{"compound": "Ca15Al4Sb6Te12", "space_group": "C2/m", "method": "r2SCAN+rVV10", "magnetic moment per atom [μB per atom]": 0.00}
{"compound": "HfW2B4(015) surface", "space_group": "Immm, orthorhombic", "method": "r2SCAN meta-GGA", "surface energy γ [J/m2]": 2.51}
{"compound": "Zr2Te", "space_group": "P4/nmm", "method": "r2SCAN+rVV10", "cell volume per atom [A^3/atom]": 24.5}
{"compound": "NbMoAs2S4", "space_group": "P2_1/c, monoclinic", "method": "r2SCAN meta-GGA", "incompressibility [GPa]": 36}
{"compound": "Zr5RuSb3", "space_group": "P63/mcm", "method": "r2SCAN meta-GGA", "volumetric mass density [g/cm³]": 7.98, "energy above the lowest-energy combination of other phases [meV/atom]": 82, "cohesive energy [eV per atom]": 5.43, "electronic DOS g(E_F) [per eV per atom]": 0.94}
{"compound": "SrAg6As2", "space_group": "P4/mmm, tetragonal", "method": "r2SCAN meta-GGA", "volumetric mass density [g/cm³]": 8.15, "energy above the lowest-energy combination of other phases [meV/atom]": 33, "cohesive energy [eV per atom]": 3.03, "electronic DOS g(E_F) [per eV per atom]": 0.30}
{"compound": "YMgCu4", "space_group": "F-43m, cubic", "method": "r2SCAN meta-GGA", "magnetic moment per atom [μB per atom]": 0.00}
{"compound": "LaNb3O9(110) surface", "space_group": "Pna2_1, orthorhombic", "method": "DFT (PBEsol)", "remark": "perhaps lowered by a distortion", "surface energy γ [J/m2]": 1.12}
{"compound": "alpha-NaFeO2-type SrHfN2", "space_group": "R-3m", "system": "(10-14) surface", "method": "r2SCAN meta-GGA", "surface energy γ [J/m2]": 0.81}
{"compound": "Ni8Pt19Ag8Be", "space_group": "P-3m1", "method": "r2SCAN meta-GGA", "cell volume per atom [A^3/atom]": 14.7}
{"compound": "famatinite-type In3GaAs4", "method": "HSE06+D3", "theoretical direct band gap [eV]": 0.78, "theoretical band gap including spin-orbit coupling [eV]": 0.66, "volumetric mass density [g/cm³]": 5.72, "energy above the lowest-energy combination of other phases [meV/atom]": 9, "lab value": "In3GaAs4 (alloy, F-43m): band gap 0.57 eV (13 K, photoluminescence)"}
{"compound": "SrCuF4", "space_group": "Pnma", "method": "r2SCAN+rVV10", "cell volume per atom [A^3/atom]": 13.6, "lab value": "SrCuF4 (I4/mcm): volume 14.16 Å³/atom (diffraction)"}
{"compound": "KMnS2", "space_group": "P-1, triclinic", "method": "r2SCAN meta-GGA", "volumetric mass density [g/cm³]": 2.99, "cohesive energy [eV per atom]": 3.64}
{"compound": "Y11GaW12O48", "space_group": "Cm, monoclinic", "method": "r2SCAN+U", "volumetric mass density [g/cm³]": 7.15, "energy above the lowest-energy combination of other phases [meV/atom]": 84}
{"compound": "NdAuS2", "space_group": "R-3m, rhombohedral", "method": "DD-RSH-CAM", "remark": "4f levels left out", "theoretical band gap [eV]": 3.38}
{"compound": "Ni3RhPt2", "space_group": "Cmmm", "method": "r2SCAN meta-GGA", "volumetric mass density [g/cm³]": 14.37, "energy above the lowest-energy combination of other phases [meV/atom]": 13, "cohesive energy [eV per atom]": 5.21, "electronic DOS g(E_F) [per eV per atom]": 1.09}